DFT-r2SCAN predicts that η-AuSn₄ (Ccce) has a lattice constant a of 6.587 angstrom, a b-axis lattice constant of 11.91 angstrom, a c lattice constant of 6.488 angstrom, a theoretical density of 8.765 g/cm^3 and an average nearest-neighbor distance of 2.893 angstrom. When AuSn4 (Ccce) is measured, a = 6.547, b = 11.757, c = 6.496 Å (X-ray diffraction, on the paper's own axes). When AuSn4 (η, PtSn4 type, Aea2) is measured, the density is 9.2 g/cm³.